First-principles data

Ba3Lu2Y2O9 [R3], temperature: 300 by Boltzmann equation in the hybrid HSE06 → HSE06-BTE ⟨κl⟩ at room temperature 1.30 W m-1 K-1, smallest principal value of the HSE06 BTE lattice thermal conductivity tensor at room temperature 1.18 W m-1 K-1, κL,max/κL,min at room temperature (HSE06, BTE) 1.31, average frequency-normalised phonon broadening at room temperature at the HSE06 level 6.6 %, HSE06 coherence fraction κC/(κP + κC) at room temperature 38 %
Al2SeSi [I-42d], temperature: 300 by Boltzmann equation in the hybrid HSE06 → HSE06-BTE ⟨κl⟩ at room temperature 17.75 W m-1 K-1, smallest principal value of the HSE06 BTE lattice thermal conductivity tensor at room temperature 17.16 W m-1 K-1, κL,max/κL,min at room temperature (HSE06, BTE) 1.05, average phonon linewidth as a percentage of frequency at room temperature from a BTE calculation at the HSE06 level 0.80 %
In2S2Se [I4_1md], temperature: 300 by Boltzmann equation in the hybrid HSE06 → HSE06-BTE ⟨κl⟩ at room temperature 1.72 W m-1 K-1, average phonon linewidth as a percentage of frequency at room temperature from a BTE calculation at the HSE06 level 2.62 %
Ca2O5Tl2 [C2/m], temperature: 300 by Boltzmann equation in the hybrid HSE06 → HSE06-BTE ⟨κl⟩ at room temperature 2.03 W m-1 K-1, HSE06 lattice thermal conductivity along the least conductive direction at room temperature 1.37 W m-1 K-1, κL,max/κL,min (HSE06, 300 K) 2.1, average frequency-normalised phonon broadening at room temperature at the HSE06 level 5.1 %, coherence (tunnelling) conductivity normalised to total κL at room temperature (HSE06 + BTE) 25.60 %
GaLiO4Zn2 [I-42m], temperature: 300 by Boltzmann equation in the hybrid HSE06 → HSE06-BTE ⟨κl⟩ at room temperature 24.55 W m-1 K-1, smallest principal value of the HSE06 BTE lattice thermal conductivity tensor at room temperature 22.45 W m-1 K-1, κL,max/κL,min at room temperature (HSE06, BTE) 1.28, average phonon linewidth as a percentage of frequency at room temperature from a BTE calculation at the HSE06 level 1.08 %, coherence (tunnelling) conductivity normalised to total κL at room temperature (HSE06 + BTE) 0.65 %
K2O7V2Zn [P-42_1m], temperature: 300 by Boltzmann equation in the hybrid HSE06 → HSE06-BTE ⟨κl⟩ at room temperature 0.95 W m-1 K-1, smallest principal value of the HSE06 BTE lattice thermal conductivity tensor at room temperature 0.58 W m-1 K-1, κL,max/κL,min at room temperature (HSE06, BTE) 1.96, average phonon linewidth as a percentage of frequency at room temperature from a BTE calculation at the HSE06 level 6.00 %, coherence (tunnelling) conductivity normalised to total κL at room temperature (HSE06 + BTE) 38.81 %
SnGeSi4 [P-3m1], temperature: 300 by Boltzmann equation in the hybrid HSE06 → HSE06-BTE ⟨κl⟩ at room temperature 38.25 W m-1 K-1, HSE06 lattice thermal conductivity along the least conductive direction at room temperature 15.71 W m-1 K-1, κL,max/κL,min (HSE06, 300 K) 3.2, average frequency-normalised phonon broadening at room temperature at the HSE06 level 0.3 %, coherence (tunnelling) conductivity normalised to total κL at room temperature (HSE06 + BTE) 0.62 %
Al2S4Te [I4/m], temperature: 300 by Boltzmann equation in the hybrid HSE06+D3 → HSE06-BTE ⟨κl⟩ at room temperature 7.15 W m-1 K-1, smallest principal value of the HSE06 BTE lattice thermal conductivity tensor at room temperature 6.19 W m-1 K-1, κL,max/κL,min at room temperature (HSE06, BTE) 1.46, average phonon linewidth as a percentage of frequency at room temperature from a BTE calculation at the HSE06 level 1.63 %, coherence (tunnelling) conductivity normalised to total κL at room temperature (HSE06 + BTE) 1.83 %
CuNaO2 [Pnma], temperature: 300 by Boltzmann equation in the hybrid HSE06 → HSE06-BTE ⟨κl⟩ at room temperature 9.93 W m-1 K-1, smallest principal value of the HSE06 BTE lattice thermal conductivity tensor at room temperature 1.90 W m-1 K-1, κL,max/κL,min at room temperature (HSE06, BTE) 13.31, average phonon linewidth as a percentage of frequency at room temperature from a BTE calculation at the HSE06 level 2.38 %, coherence (tunnelling) conductivity normalised to total κL at room temperature (HSE06 + BTE) 6.41 %
BeCo2O4 [Fd-3m], temperature: 300 by Boltzmann equation in the hybrid HSE06 → HSE06-BTE ⟨κl⟩ at room temperature 75.62 W m-1 K-1, HSE06 lattice thermal conductivity along the least conductive direction at room temperature 75.6 W m-1 K-1, κL,max/κL,min at room temperature (HSE06, BTE) 1.00, average phonon linewidth as a percentage of frequency at room temperature from a BTE calculation at the HSE06 level 0.23 %, coherence (tunnelling) conductivity normalised to total κL at room temperature (HSE06 + BTE) 0.55 %
BeSiS3 [C2221], temperature: 300 by Boltzmann equation in the hybrid HSE06 → HSE06-BTE ⟨κl⟩ at room temperature 23.47 W m-1 K-1, smallest principal value of the HSE06 BTE lattice thermal conductivity tensor at room temperature 16.65 W m-1 K-1, κL,max/κL,min at room temperature (HSE06, BTE) 1.64, average phonon linewidth as a percentage of frequency at room temperature from a BTE calculation at the HSE06 level 0.48 %, coherence (tunnelling) conductivity normalised to total κL at room temperature (HSE06 + BTE) 0.51 %
BeMgSe2 [I-42d], temperature: 300 by Boltzmann equation in the hybrid HSE06 → HSE06-BTE ⟨κl⟩ at room temperature 19.19 W m-1 K-1, smallest principal value of the HSE06 BTE lattice thermal conductivity tensor at room temperature 17.34 W m-1 K-1, κL,max/κL,min at room temperature (HSE06, BTE) 1.16, average phonon linewidth as a percentage of frequency at room temperature from a BTE calculation at the HSE06 level 0.59 %, coherence (tunnelling) conductivity normalised to total κL at room temperature (HSE06 + BTE) 0.75 %
CuHMgO5V [P2_12_12_1], temperature: 300 by Boltzmann equation in the hybrid HSE06 (remark: without scattering by spins) → HSE06-BTE ⟨κl⟩ at room temperature 2.28 W m-1 K-1, smallest principal value of the HSE06 BTE lattice thermal conductivity tensor at room temperature 1.74 W m-1 K-1, κL,max/κL,min at room temperature (HSE06, BTE) 1.61
Cd3Cs2Te4 [Ibam], temperature: 300 by Boltzmann equation in the hybrid HSE06 → HSE06-BTE ⟨κl⟩ at room temperature 0.35 W m-1 K-1, smallest principal value of the HSE06 BTE lattice thermal conductivity tensor at room temperature 0.23 W m-1 K-1, κL,max/κL,min at room temperature (HSE06, BTE) 1.75, average frequency-normalised phonon broadening at room temperature at the HSE06 level 4.8 %, HSE06 coherence fraction κC/(κP + κC) at room temperature 27 %
β-InSe, temperature: 300 by Boltzmann equation in the hybrid HSE06+D3 → HSE06-BTE ⟨κl⟩ at room temperature 8.12 W m-1 K-1, smallest principal value of the HSE06 BTE lattice thermal conductivity tensor at room temperature 2.11 W m-1 K-1, κL,max/κL,min at room temperature (HSE06, BTE) 5.26, average phonon linewidth as a percentage of frequency at room temperature from a BTE calculation at the HSE06 level 0.87 %, coherence (tunnelling) conductivity normalised to total κL at room temperature (HSE06 + BTE) 0.50 %; vs measured: InSe (γ, R3m): thermal conductivity = 0.76 W/(m K) (along c)
argutite (GeO2), temperature: 300 by Boltzmann equation in the hybrid HSE06 → HSE06-BTE ⟨κl⟩ at room temperature 46.40 W m-1 K-1, smallest principal value of the HSE06 BTE lattice thermal conductivity tensor at room temperature 38.25 W m-1 K-1, κL,max/κL,min at room temperature (HSE06, BTE) 1.64, average phonon linewidth as a percentage of frequency at room temperature from a BTE calculation at the HSE06 level 0.90 %, coherence (tunnelling) conductivity normalised to total κL at room temperature (HSE06 + BTE) 1.00 %; vs measured: GeO2 (P42/mnm): thermal conductivity = 52.9 W/(m K) (film, 1100 nm, along c, 300 K, time-domain thermoreflectance)
ZnGa4P4S [R3m], temperature: 300 by Boltzmann equation in the hybrid HSE06 → HSE06-BTE ⟨κl⟩ at room temperature 36.96 W m-1 K-1, smallest principal value of the HSE06 BTE lattice thermal conductivity tensor at room temperature 31.70 W m-1 K-1, κL,max/κL,min at room temperature (HSE06, BTE) 1.25, average phonon linewidth as a percentage of frequency at room temperature from a BTE calculation at the HSE06 level 0.80 %, coherence (tunnelling) conductivity normalised to total κL at room temperature (HSE06 + BTE) 0.26 %
Be6O8Si [P-42m], temperature: 300 by Boltzmann equation in the hybrid HSE06 → HSE06-BTE ⟨κl⟩ at room temperature 103.99 W m-1 K-1, smallest principal value of the HSE06 BTE lattice thermal conductivity tensor at room temperature 101.59 W m-1 K-1, κL,max/κL,min at room temperature (HSE06, BTE) 1.07, average phonon linewidth as a percentage of frequency at room temperature from a BTE calculation at the HSE06 level 0.25 %, coherence (tunnelling) conductivity normalised to total κL at room temperature (HSE06 + BTE) 0.44 %
Ba2CuO6W [I4/mmm], temperature: 300 by Boltzmann equation in the hybrid HSE06 (remark: without scattering by spins) → HSE06-BTE ⟨κl⟩ at room temperature 4.61 W m-1 K-1, smallest principal value of the HSE06 BTE lattice thermal conductivity tensor at room temperature 2.99 W m-1 K-1, κL,max/κL,min at room temperature (HSE06, BTE) 1.82
CuBe2BS4 [I-42m], temperature: 300 by Boltzmann equation in the hybrid HSE06 → HSE06-BTE ⟨κl⟩ at room temperature 21.16 W m-1 K-1, smallest principal value of the HSE06 BTE lattice thermal conductivity tensor at room temperature 20.70 W m-1 K-1, κL,max/κL,min at room temperature (HSE06, BTE) 1.07, average phonon linewidth as a percentage of frequency at room temperature from a BTE calculation at the HSE06 level 0.81 %, coherence (tunnelling) conductivity normalised to total κL at room temperature (HSE06 + BTE) 0.98 %
As2GaSi5SrZn [P-3m1], temperature: 300 by Boltzmann equation in the hybrid HSE06 → HSE06-BTE ⟨κl⟩ at room temperature 12.17 W m-1 K-1, smallest principal value of the HSE06 BTE lattice thermal conductivity tensor at room temperature 2.61 W m-1 K-1, κL,max/κL,min at room temperature (HSE06, BTE) 6.50, average phonon linewidth as a percentage of frequency at room temperature from a BTE calculation at the HSE06 level 0.82 %, coherence (tunnelling) conductivity normalised to total κL at room temperature (HSE06 + BTE) 2.74 %
B2BeO4 [R-3], temperature: 300, grain: 20 by Boltzmann equation in the hybrid HSE06 → HSE06-BTE ⟨κl⟩ at room temperature 103.19 W m-1 K-1, smallest principal value of the HSE06 BTE lattice thermal conductivity tensor at room temperature 87.06 W m-1 K-1, κL,max/κL,min at room temperature (HSE06, BTE) 1.56, average phonon linewidth as a percentage of frequency at room temperature from a BTE calculation at the HSE06 level 0.21 %, coherence (tunnelling) conductivity normalised to total κL at room temperature (HSE06 + BTE) 1.04 %, average lattice thermal conductivity at room temperature for a grain size of 20 nm (HSE06) 14.3 W m-1 K-1
BaFe2O4 [P2_1], temperature: 300 by Boltzmann equation in the hybrid HSE06 (remark: without scattering by spins) → HSE06-BTE ⟨κl⟩ at room temperature 1.24 W m-1 K-1, smallest principal value of the HSE06 BTE lattice thermal conductivity tensor at room temperature 1.20 W m-1 K-1, κL,max/κL,min at room temperature (HSE06, BTE) 1.09
Mo2O3 [R-3c], temperature: 300 by Boltzmann equation in the hybrid HSE06 (remark: without scattering by spins, k-mesh untested) → HSE06-BTE ⟨κl⟩ at room temperature 9.43 W m-1 K-1, smallest principal value of the HSE06 BTE lattice thermal conductivity tensor at room temperature 5.33 W m-1 K-1, κL,max/κL,min at room temperature (HSE06, BTE) 3.31
Au2CuO4 [I4_1/a], temperature: 300 by Boltzmann equation in the hybrid HSE06 (remark: without scattering by spins) → HSE06-BTE ⟨κl⟩ at room temperature 42.97 W m-1 K-1, HSE06 lattice thermal conductivity along the least conductive direction at room temperature 9.87 W m-1 K-1, κL,max/κL,min (HSE06, 300 K) 11.1
O8Te3 [C2], temperature: 300 by Boltzmann equation in the hybrid HSE06 → HSE06-BTE ⟨κl⟩ at room temperature 8.02 W m-1 K-1, HSE06 lattice thermal conductivity along the least conductive direction at room temperature 4.11 W m-1 K-1, κL,max/κL,min (HSE06, 300 K) 2.5, average frequency-normalised phonon broadening at room temperature at the HSE06 level 1.1 %, coherence (tunnelling) conductivity normalised to total κL at room temperature (HSE06 + BTE) 3.76 %
BIrO3 [R-3c], temperature: 300 by Boltzmann equation in the hybrid HSE06 → HSE06-BTE ⟨κl⟩ at room temperature 84.42 W m-1 K-1, smallest principal value of the HSE06 BTE lattice thermal conductivity tensor at room temperature 77.65 W m-1 K-1, κL,max/κL,min at room temperature (HSE06, BTE) 1.13, average phonon linewidth as a percentage of frequency at room temperature from a BTE calculation at the HSE06 level 0.48 %, coherence (tunnelling) conductivity normalised to total κL at room temperature (HSE06 + BTE) 0.35 %
BiTeI [F-43m], temperature: 300 by Boltzmann equation in the hybrid HSE06 → HSE06-BTE ⟨κl⟩ at room temperature 0.59 W m-1 K-1, smallest principal value of the HSE06 BTE lattice thermal conductivity tensor at room temperature 0.59 W m-1 K-1, κL,max/κL,min at room temperature (HSE06, BTE) 1.00, average phonon linewidth as a percentage of frequency at room temperature from a BTE calculation at the HSE06 level 4.10 %, coherence (tunnelling) conductivity normalised to total κL at room temperature (HSE06 + BTE) 11.00 %; vs measured: BiTeI (P3m1): thermal conductivity = 1 W/(m K) (polycrystal, 300 K, less the electrons' part, laser flash with Dulong-Petit heat capacity)
BaLa4Si3O13 [P63], temperature: 300 by Boltzmann equation in the hybrid HSE06 → HSE06-BTE ⟨κl⟩ at room temperature 1.38 W m-1 K-1, smallest principal value of the HSE06 BTE lattice thermal conductivity tensor at room temperature 1.37 W m-1 K-1, κL,max/κL,min at room temperature (HSE06, BTE) 1.01, average phonon linewidth as a percentage of frequency at room temperature from a BTE calculation at the HSE06 level 4.18 %, coherence (tunnelling) conductivity normalised to total κL at room temperature (HSE06 + BTE) 35.17 %
Al2SiO5 [C2/c], temperature: 300 by Boltzmann equation in the hybrid HSE06 → HSE06-BTE ⟨κl⟩ at room temperature 19.89 W m-1 K-1, HSE06 lattice thermal conductivity along the least conductive direction at room temperature 17.4 W m-1 K-1, κL,max/κL,min at room temperature (HSE06, BTE) 1.27, average phonon linewidth as a percentage of frequency at room temperature from a BTE calculation at the HSE06 level 0.95 %, coherence (tunnelling) conductivity normalised to total κL at room temperature (HSE06 + BTE) 3.71 %; vs measured: Al2SiO5 (sillimanite, Pnma): thermal conductivity = 9.1 W/(m K) (293 K)
PdPtS2 [Pmmm], temperature: 300 by Boltzmann equation in the hybrid HSE06 → HSE06-BTE ⟨κl⟩ at room temperature 65.25 W m-1 K-1, smallest principal value of the HSE06 BTE lattice thermal conductivity tensor at room temperature 51.65 W m-1 K-1, κL,max/κL,min at room temperature (HSE06, BTE) 1.72, average phonon linewidth as a percentage of frequency at room temperature from a BTE calculation at the HSE06 level 0.20 %, coherence (tunnelling) conductivity normalised to total κL at room temperature (HSE06 + BTE) 0.00 %
AlLiMgO3 [Imm2], temperature: 300, grain: 20 by Boltzmann equation in the hybrid HSE06 → HSE06-BTE ⟨κl⟩ at room temperature 22.27 W m-1 K-1, smallest principal value of the HSE06 BTE lattice thermal conductivity tensor at room temperature 15.87 W m-1 K-1, κL,max/κL,min at room temperature (HSE06, BTE) 1.78, average phonon linewidth as a percentage of frequency at room temperature from a BTE calculation at the HSE06 level 1.30 %, coherence (tunnelling) conductivity normalised to total κL at room temperature (HSE06 + BTE) 2.00 %, average lattice thermal conductivity at room temperature for a grain size of 20 nm (HSE06) 8.4 W m-1 K-1